Q: What does DFT-PBEsol give for Cs4BiNbI12 [R-3m]?
A: The calculated direct gap E_g,dir is 0.375 eV.

Q: What does DFT-PBE give for CoCu5Sn6 [R-3] (+1.5% (0001) biaxial strain)?
A: The cell volume per atom is 19.2 Å³ per atom.

Task: estimate the DFT-PBEsol result for Ba2BiTaO6 [R-3] (+1.6% biaxial strain in the (0001) plane, other dimensions held).
Answer: lowest optical phonon frequency at Γ (imaginary shown as negative) 45.55 cm-1

Task: estimate the SCAN result for NbReS2Se2 [P-6m2] (+2% [1-100] uniaxial strain).
Answer: electronic DOS in a window of about ±0.2 eV centered on the Fermi energy 0.645 states/eV per atom

Task: estimate the DFT-HSE06 result for ordered MoSe1.5Te0.5 [P3m1] (P3m1 ordering, 24% unlike pairs) (remark: doubtful: it includes the strain energy of another functional's geometry).
Answer: ΔE relative to the P3m1 ordered structure (6% unlike pairs) -0.011 meV atom⁻¹

Q: What does PET-OMat-S (machine-learned potential) give for RhCuAl4 [P4/mmm] (remark: without LO-TO splitting)?
A: The highest-frequency Γ mode without LO–TO splitting is 377 cm-1.

Task: estimate the DFT-PBEsol result for Pb6Se5Te [P-6m2].
Answer: mass density 6.795 g/cm3, average distance from each atom to its closest neighbor 3.003 Å, lattice parameter a 5.213 Å, lattice parameter c 18.33 Å and avg. NN distance at the Pb site (4 neighbors) 3.014 Å

Q: What does DFT-PBE give for CsTiBr3 [P63/mmc] (+1% uniaxial strain along [1-100])?
A: The lattice parameter a is 8.033 Å, the lattice parameter c is 6.012 Å, the mass density is 4.184 g/cm3, the average distance from each atom to its closest neighbor is 2.914 Å, the shortest Cs nearest-neighbour distance is 3.840 Å and the largest Cs–ligand distance in the first coordination shell is 4.023 Å.
Experimentally, unstrained CsTiBr3 (P63/mmc) has a = 7.656, c = 6.357 Å (diffraction).

Task: estimate the HSEsol result for K3Cu3As2 [R-3m].
Answer: calculated direct gap E_g,dir 2.176 eV

Q: What does DFT-r2SCAN give for ordered GaSb0.5As0.5 [P3m1] (P3m1 ordering, 12% unlike pairs) (remark: doubtful: it includes the strain energy of another functional's geometry)?
A: The ΔE relative to the P3m1 ordered structure (25% unlike pairs) is -1.950 meV atom⁻¹.

Q: What does WC give for β1-Cu3Al?
A: The electronic DOS in a window of about ±0.2 eV centered on the Fermi energy is 0.264 states/eV per atom and the average v_F is 11.90 10⁵ m/s.

Q: What does r2SCAN+D3(BJ) give for PbGeBr6 [P312]?
A: The cell volume per atom is 34.8 Å³ per atom.

Task: estimate the DFT (LDA) result for HfTiW2Mo2 [Imm2] (on the lattice of HfZrW2Mo2).
Answer: electronic DOS in a window of about ±0.2 eV centered on the Fermi energy 0.509 states/eV per atom

Task: estimate the DFT-PBEsol result for AlGaMgO4 [R3m].
Answer: lattice parameter a 3.146 Å, lattice parameter c 25.32 Å, mass density 4.246 g/cm3, average distance from each atom to its closest neighbor 1.928 Å, shortest O nearest-neighbour distance 1.816 Å and largest O–ligand distance in the first coordination shell 2.034 Å

Q: What does DFT-PBEsol give for ordered Ta0.5Nb0.5VN2 [Pmm2] (+1% (001) biaxial strain)?
A: The cell volume per atom is 9.7 Å³ per atom.

Q: What does MACE-MPA-0 (machine-learned potential) give for ordered In0.75Ga0.25P0.5As0.5 [Cm] (+1% [010] uniaxial strain)?
A: The E(ε) − E(0) is 0.575 meV atom⁻¹ and the longitudinal stress in uniaxial tension (+) or compression (−) is 0.689 GPa.

Q: What does DFT-PBEsol give for Mg2Mn3AlS8 [R-3m] (lattice fixed to that of Mg2Mn3AlSe8)?
A: The average distance from each atom to its closest neighbor is 2.526 Å and the avg. NN distance at the S site (4 neighbors) is 2.544 Å.

Q: What does GW (G₀W₀@PBE) give for Sc2GaAlO6 [P-6m2] (at 16 GPa)?
A: The calculated direct gap E_g,dir is 6.126 eV.

Q: What does DFT-PBE give for ZnCdO2 [Cm] (+2% biaxial strain in the (010) plane)?
A: The largest Zn–ligand distance in the first coordination shell is 2.065 Å and the out-of-plane strain normal to (010) is -2.258 %.

Q: What does DFT-PBEsol give for α-quartz SiO2 (remark: without LO-TO splitting)?
A: The highest-frequency Γ mode without LO–TO splitting is 1140 cm-1.
Experimentally, it has a highest zone-centre phonon of 1157 cm⁻¹ (1.5 K, infrared reflectivity fit).

Task: estimate the MACE-MPA-0+D3(BJ) (machine-learned potential) result for ordered Sn0.75Si0.25O2 [Cmmm].
Answer: configurational energy (Immm ordering taken as zero) -16.69 meV atom⁻¹

Q: What does BLYP give for PbF2 [Fm-3m] (+3% biaxial strain in the (111) plane) (remark: without LO-TO splitting)?
A: The highest-frequency Γ mode without LO–TO splitting is 240 cm-1.
As measured, unstrained PbF2 (Fm-3m) has a highest zone-centre phonon of 257 cm⁻¹ (300 K, Raman scattering).

Task: estimate the HSEsol result for Mg4VN4 [P-43m].
Answer: calculated E_gap 0.00 eV

Task: estimate the DFT-PBE result for Al4GeO8 [C2/m].
Answer: CBM effective mass 0.41 m0